Calculated properties

When tetragonal SrMnInP (P4/nmm) is calculated with DFT (PBEsol), the enthalpy of formation is -0.56 eV atom⁻¹. We ran r2SCAN+rVV10 on rhombohedral Al$_2$B$_5$N$_4$Sb$_3$ (R3m) and found that its enthalpy of formation is 0.13 eV atom⁻¹. We ran r2SCAN meta-GGA on monoclinic InGa$_3$P$_2$As$_2$ (Cm) and found that its enthalpy of formation is -0.45 eV atom⁻¹. When tetragonal HfRh (P4/mmm) is calculated with HSE06 hybrid DFT (remark: doubtful: it includes the strain energy of another functional's geometry), the enthalpy of formation is -1.02 eV atom⁻¹. Measurements on HfRh (Pm-3m) find a formation enthalpy of -192 kJ/mol (give or take 0.023). We ran DFT-LDA on Nb6GeSb (Pm-3) and found that its enthalpy of formation is -0.31 eV atom⁻¹. When orthorhombic La$_3$CuZn$_2$CdSi$_2$ (Amm2) is calculated with BEEF-vdW (remark: doubtful: it includes the strain energy of another functional's geometry), the enthalpy of formation is -0.47 eV atom⁻¹. When monoclinic Ca$_2$GeS$_3$ (C2/c) is calculated with SOGGA (remark: doubtful: it includes the strain energy of another functional's geometry), the enthalpy of formation is -1.48 eV atom⁻¹. We ran GAM on Hf2V2SiGe (I4mm) and found that its enthalpy of formation is -0.77 eV atom⁻¹. When monoclinic TiNb$_2$NiSi$_4$ (Pm) is calculated with r2SCAN meta-GGA, the enthalpy of formation is -0.48 eV atom⁻¹. We ran r2SCAN meta-GGA on cubic Na$_2$CoF$_6$ (Fm$\bar{3}$m) and found that its enthalpy of formation is -2.32 eV atom⁻¹. When Ag2GeO3 (Imm2) is calculated with MACE-MPA-0 (machine-learned potential), the enthalpy of formation is -0.92 eV atom⁻¹. We ran DFT (PBEsol) on orthorhombic TaFe$_2$B$_4$ (Immm) and found that its enthalpy of formation is -0.57 eV atom⁻¹. We ran r2SCAN meta-GGA on trigonal IrNi$_3$Pt$_6$Al$_2$ (P3m1) and found that its enthalpy of formation is -0.23 eV atom⁻¹. We ran PET-OMAD-S (machine-learned potential) on MgPb2Sn2Se5 (R3m) and found that its enthalpy of formation is -0.62 eV atom⁻¹. We ran SevenNet-0 (machine-learned potential) on tetragonal YGaH$_4$F$_2$ (I4/mmm) and found that its enthalpy of formation is -1.10 eV atom⁻¹. We ran HSE06 hybrid DFT on tetragonal Al$_7$AsSb$_6$ (I$\bar{4}$m2) and found that its enthalpy of formation is -0.32 eV atom⁻¹. We ran HSE06 hybrid DFT on orthorhombic Cu$_3$SbS$_4$ (Amm2) (Ima2 ordering) (remark: doubtful: it includes the strain energy of another functional's geometry) and found that its enthalpy of formation is -0.18 eV atom⁻¹. Experiment gives Cu3SbS4 (I-42m) a formation enthalpy of -248 kJ/mol (powder, 298 K, EMF). When trigonal P$_2$Se$_3$ (P$\bar{3}$m1) is calculated with rev-vdW-DF2, the enthalpy of formation is 0.04 eV atom⁻¹. When trigonal ScSiSe$_3$ (P$\bar{3}$1m) is calculated with r2SCAN+D3(BJ)+SOC, the enthalpy of formation is -1.22 eV atom⁻¹. We ran DFT (PBEsol) on tetragonal MnCuNi$_2$Al$_4$ (P4/mmm) and found that its enthalpy of formation is -0.44 eV atom⁻¹. We ran DFT (PBEsol) on rhombohedral Ge$_2$Sn$_2$S$_3$Se (R$\bar{3}$m) and found that its enthalpy of formation is -0.34 eV atom⁻¹. When Ti4CrCu3 (P4/mmm) is calculated with r2SCAN meta-GGA (remark: doubtful: it includes the strain energy of another functional's geometry), the enthalpy of formation is -0.04 eV atom⁻¹. We ran HSE06 hybrid DFT on AuFe2NW (P4/mmm) (remark: not the ground state; doubtful: it includes the strain energy of another functional's geometry) and found that its enthalpy of formation is 0.04 eV atom⁻¹. When NbRhCoCu (F-43m) is calculated with RPA@PBEsol (remark: doubtful: it includes the strain energy of another functional's geometry), the enthalpy of formation is -0.17 eV atom⁻¹.